First-principles data

[PET-OMat-S (machine-learned potential)] ordered Ga₀.₅Al₀.₅P in #115: second-order elastic constant C44 = 61.52 GPa, polycrystalline Poisson's ratio ν (Hill average) = 0.243, empirical-model Hv = 7.314 GPa, polycrystalline P-wave velocity = 6.724 km s⁻¹, aggregate shear-wave velocity VS = 3.919 km s⁻¹, Debye temperature from elastic wave velocities = 470.0 K
[DFT-PBEsol] BaAuSb in #194: second-order elastic constant C44 = 26.01 GPa, polycrystalline Poisson's ratio ν (Hill average) = 0.263, polycrystalline P-wave velocity = 3.275 km s⁻¹, aggregate shear-wave velocity VS = 1.859 km s⁻¹, Debye temperature from elastic wave velocities = 198.0 K
[DFT-PBEsol] WRu₂Al in #225: second-order elastic constant C44 = 126.8 GPa, polycrystalline Poisson's ratio ν (Hill average) = 0.403
[PET-OMAD-S (machine-learned potential)] cristobalite-type BAsO4 in I-4: second-order elastic constant C44 = 52.28 GPa, polycrystalline Poisson's ratio ν (Hill average) = 0.181, polycrystalline P-wave velocity = 5.630 km s⁻¹, aggregate shear-wave velocity VS = 3.514 km s⁻¹, Debye temperature from elastic wave velocities = 508.8 K
[PET-OMAD-S (machine-learned potential)] KMgP in #129: second-order elastic constant C44 = 14.72 GPa, highest Gamma-point phonon wavenumber of the calculated cell = 337.9 cm⁻¹, polycrystalline Poisson's ratio ν (Hill average) = 0.227, polycrystalline P-wave velocity = 5.188 km s⁻¹, aggregate shear-wave velocity VS = 3.083 km s⁻¹, Debye temperature from elastic wave velocities = 349.9 K
[DFT-PBEsol] B32 NaIn: second-order elastic constant C44 = 21.30 GPa, polycrystalline Poisson's ratio ν (Hill average) = 0.285, polycrystalline P-wave velocity = 3.053 km s⁻¹, aggregate shear-wave velocity VS = 1.675 km s⁻¹, Debye temperature from elastic wave velocities = 191.6 K
[PET-OMat-S (machine-learned potential)] W₂RhAl₅ in #123: second-order elastic constant C44 = 71.64 GPa, polycrystalline Poisson's ratio ν (Hill average) = 0.312, polycrystalline P-wave velocity = 5.474 km s⁻¹, aggregate shear-wave velocity VS = 2.861 km s⁻¹, Debye temperature from elastic wave velocities = 385.2 K
[PET-OMAD-S (machine-learned potential)] chalcopyrite CuAlTe₂: second-order elastic constant C44 = 29.89 GPa, highest Gamma-point phonon wavenumber of the calculated cell = 310.7 cm⁻¹, polycrystalline Poisson's ratio ν (Hill average) = 0.333, polycrystalline P-wave velocity = 3.987 km s⁻¹, aggregate shear-wave velocity VS = 1.997 km s⁻¹, Debye temperature from elastic wave velocities = 222.4 K [observed: Debye temperature = 303 K (chalcopyrite)]
[PET-OMAD-S (machine-learned potential)] InAlN2 in R-3m: second-order elastic constant C44 = 116.7 GPa, polycrystalline Poisson's ratio ν (Hill average) = 0.229, polycrystalline P-wave velocity = 7.434 km s⁻¹, aggregate shear-wave velocity VS = 4.406 km s⁻¹, Debye temperature from elastic wave velocities = 666.1 K
[vdW-DF-C09] Al₂NP in #160: second-order elastic constant C44 = 49.44 GPa, polycrystalline Poisson's ratio ν (Hill average) = 0.287, empirical-model Hv = 8.312 GPa, polycrystalline P-wave velocity = 8.280 km s⁻¹, aggregate shear-wave velocity VS = 4.527 km s⁻¹, Debye temperature from elastic wave velocities = 605.5 K
[PET-MAD-S 1.6 (machine-learned potential)] Ta₂NbCN₂ in #187: second-order elastic constant C44 = 150.1 GPa, polycrystalline Poisson's ratio ν (Hill average) = 0.229, polycrystalline P-wave velocity = 6.446 km s⁻¹, aggregate shear-wave velocity VS = 3.824 km s⁻¹, Debye temperature from elastic wave velocities = 565.8 K
[MACE-MPA-0 (machine-learned potential)] NbSiC₂ in #115: second-order elastic constant C44 = 36.85 GPa, polycrystalline Poisson's ratio ν (Hill average) = 0.377, polycrystalline P-wave velocity = 6.280 km s⁻¹, aggregate shear-wave velocity VS = 2.793 km s⁻¹, Debye temperature from elastic wave velocities = 407.8 K
[DFT-PBEsol] β-LiPb: second-order elastic constant C44 = 17.25 GPa, polycrystalline Poisson's ratio ν (Hill average) = 0.321, polycrystalline P-wave velocity = 2.612 km s⁻¹, aggregate shear-wave velocity VS = 1.342 km s⁻¹, Debye temperature from elastic wave velocities = 160.6 K
[DFT-PBEsol] B2 RhAl in #221, 6 GPa: second-order elastic constant C44 = 132.6 GPa, polycrystalline Poisson's ratio ν (Hill average) = 0.300, polycrystalline P-wave velocity = 6.783 km s⁻¹, aggregate shear-wave velocity VS = 3.625 km s⁻¹, Debye temperature from elastic wave velocities = 515.5 K
[DFT-PBEsol] NaCl-type BaTe: second-order elastic constant C44 = 11.14 GPa, polycrystalline Poisson's ratio ν (Hill average) = 0.264, polycrystalline P-wave velocity = 3.278 km s⁻¹, aggregate shear-wave velocity VS = 1.856 km s⁻¹, Debye temperature from elastic wave velocities = 176.9 K
[DFT-PBEsol] Heusler LuNi2Sn in Fm-3m: second-order elastic constant C44 = 53.17 GPa, polycrystalline Poisson's ratio ν (Hill average) = 0.343, polycrystalline P-wave velocity = 4.262 km s⁻¹, aggregate shear-wave velocity VS = 2.084 km s⁻¹, Debye temperature from elastic wave velocities = 278.2 K
[MACE-MPA-0 (machine-learned potential)] ordered W₀.₅Mo₀.₅GeSi in #99: second-order elastic constant C44 = 135.1 GPa, polycrystalline Poisson's ratio ν (Hill average) = 0.205, polycrystalline P-wave velocity = 6.606 km s⁻¹, aggregate shear-wave velocity VS = 4.025 km s⁻¹, Debye temperature from elastic wave velocities = 543.5 K
[rev-vdW-DF2] 2H graphite (C), (0001) plane strained biaxially by +2.4%: second-order elastic constant C44 = 18.67 GPa, E_strain = 35.32 meV per atom, mean in-plane stress (negative in compression) = 26.65 GPa, polycrystalline Poisson's ratio ν (Hill average) = 0.141 [observed: unstrained C (graphite, P63/mmc): C44 = 4 GPa (velocity of sound), Poisson's ratio = 0.31 (polycrystal, 298 K, isotropic graphite, extrapolated to zero porosity)]
[PET-OMAD-S (machine-learned potential)] BaAgSb in #194: second-order elastic constant C44 = 24.16 GPa, polycrystalline Poisson's ratio ν (Hill average) = 0.233, polycrystalline P-wave velocity = 3.378 km s⁻¹, aggregate shear-wave velocity VS = 1.992 km s⁻¹, Debye temperature from elastic wave velocities = 210.4 K
[AM05] fcc Pt: second-order elastic constant C44 = 81.11 GPa, ħω_p (directional average) = 8.933 eV, directionally averaged resistivity–mean free path product = 3.412 10⁻¹⁶ Ω m², polycrystalline Poisson's ratio ν (Hill average) = 0.390, polycrystalline P-wave velocity = 4.209 km s⁻¹, aggregate shear-wave velocity VS = 1.785 km s⁻¹ [observed: C44 = 76.5 GPa (single crystal, 300 K), plasma energy = 6.6 eV (300 K, infrared Drude fit), Poisson's ratio = 0.38 (293 K), longitudinal speed of sound = 3.96 km/s (298 K), transverse speed of sound = 1730 m/s, or 1.73 km/s (293 K)]
[DFT-PBEsol] BaCd in #221: second-order elastic constant C44 = 20.25 GPa, polycrystalline Poisson's ratio ν (Hill average) = 0.230, polycrystalline P-wave velocity = 2.802 km s⁻¹, aggregate shear-wave velocity VS = 1.659 km s⁻¹, Debye temperature from elastic wave velocities = 166.2 K
[DFT-PBEsol] SrAlSiH in #156: second-order elastic constant C44 = 44.74 GPa, polycrystalline Poisson's ratio ν (Hill average) = 0.186, polycrystalline P-wave velocity = 5.891 km s⁻¹, aggregate shear-wave velocity VS = 3.659 km s⁻¹, Debye temperature from elastic wave velocities = 455.2 K
[PET-OMAD-S (machine-learned potential)] MoHfC₂ in #164: second-order elastic constant C44 = 147.9 GPa, polycrystalline Poisson's ratio ν (Hill average) = 0.260, polycrystalline P-wave velocity = 6.584 km s⁻¹, aggregate shear-wave velocity VS = 3.751 km s⁻¹, Debye temperature from elastic wave velocities = 549.8 K
[PET-OMAD-S (machine-learned potential)] PtS in #131, 7.5 GPa: second-order elastic constant C44 = 26.45 GPa, polycrystalline Poisson's ratio ν (Hill average) = 0.425, polycrystalline P-wave velocity = 4.375 km s⁻¹, aggregate shear-wave velocity VS = 1.576 km s⁻¹, Debye temperature from elastic wave velocities = 206.2 K